First-principles data

| crystal | symmetry | case | experimental value | functional | remark | result |
|---|---|---|---|---|---|---|
| BaY₂O₂ | I4/mmm | - | - | HSE06 | - | lowest optical phonon at the zone centre (negative if imaginary) 35.29 cm⁻¹ |
| PdAuAgIn | P4₂/mmc | - | - | r2SCAN | - | formation energy -0.29 eV per atom |
| Ti₂Rh | I4/mmm | - | - | HSE06 | doubtful: it includes the strain energy of another functional's geometry | formation energy -0.77 eV per atom |
| Cs₅AuI₄ | I4/mmm | - | - | r2SCAN | - | volume 57.2 Å³ per atom |
| BaWS₄ | I4₁/amd | - | - | PBEsol | without LO-TO splitting | highest zone-center phonon 489 cm⁻¹ |
| Ba2SSe | R-3m | - | - | PBEsol | - | volume 33.4 Å³ per atom |
| Ca₂Mg₂Se₃S | Amm2 | - | - | SevenNet-0+D3(BJ) (machine-learned potential) | doubtful: the cell and its end members may not have kept one structure | energy of mixing from CaMgS2 and CaMgSe2 in the Cmcm structure 6.789 meV/atom |
| BaSrPt2Ge6 | Amm2 | -1% uniaxial strain along [001] | - | PBEsol | - | volume 20.6 Å³ per atom |
| AuPd₂In | I4/mmm | - | - | r2SCAN+D3(BJ)-ATM | - | volume 16.5 Å³ per atom |
| In₃GaAsSb₃ | R3m | - | - | PBEsol | - | shear modulus (Hill average) 22.82 GPa; Young's modulus (Hill average) 58.92 GPa; elastic constant C11 80.13 GPa; elastic constant C12 32.18 GPa; elastic constant C13 27.23 GPa; elastic constant C33 89.37 GPa |
| Na2InYIBr5 | P1 | - | - | HSE06 | - | calculated smallest direct gap 4.027 eV |
| ZnCd₄Se₅ | R3m | - | - | PET-MAD-S 1.6 (machine-learned potential) | - | shear modulus (Hill average) 16.62 GPa; Young's modulus (Hill average) 44.87 GPa; elastic constant C11 74.71 GPa; elastic constant C12 36.77 GPa; elastic constant C13 35.43 GPa; elastic constant C33 85.23 GPa |
| RbKAuAs | Ama2 | P = 3 GPa | - | DD-RSH-CAM | - | calculated band gap 1.99 eV |
| Cs₂OsO₂F₄ | C2/m | +2.4% axial strain along [001] at fixed cross-section | - | r2SCAN | - | energy relative to the unstrained cell 0.982 meV/atom; uniaxial stress, positive in tension 0.663 GPa |
| PdCuZn | I4mm | - | - | HSE06 | doubtful: it relaxed to a cell whose proportions differ from the given one's by over 8% | calculated band gap 0.00 eV |
| Mg₂SeTe | P3m1 | - | - | r2SCAN | - | volume 29.8 Å³ per atom |
| Ba₂Sn₃O₈ | C2/m | - | - | r2SCAN+D3(BJ)-ATM | - | volume 16.1 Å³ per atom |
| Ag₇Si | Fm3̄m | - | - | vdW-DF-cx | - | volume 16.7 Å³ per atom |
| ZrAuIn | F4̄3m | - | - | GW (G0W0 from r2SCAN) | - | calculated smallest direct gap 0.986 eV |
| Hf₃ZrC₂N₂ | Cmmm | - | - | HSE06 | doubtful: it includes the strain energy of another functional's geometry | formation energy -1.50 eV per atom |
| w-BN | P63mc | -1.2% uniaxial strain along [11-20] | unstrained BN (F-43m): volume 5.91 Å³/atom (diffraction) | r2SCAN | - | volume 5.9 Å³ per atom |
| Ti₃NbMoSi₃ | P4mm | - | - | r2SCAN | - | formation energy -0.36 eV per atom |
| ZrPS | P4/nmm | - | - | r2SCAN | - | density of states within about 0.2 eV of the Fermi level 0.299 states/eV per atom; Drude plasma energy (mean over directions) 5.009 eV; Drude plasma energy (in the basal plane) 6.003 eV; Drude plasma energy (along c) 1.789 eV; resistivity times mean free path, ρλ (mean over directions) 15.51 10⁻¹⁶ Ω m²; resistivity times mean free path, ρλ (in the basal plane) 11.07 10⁻¹⁶ Ω m² |
| TiZrSn₂As₂ | P4mm | - | - | HSE06 | - | volume 20.5 Å³ per atom |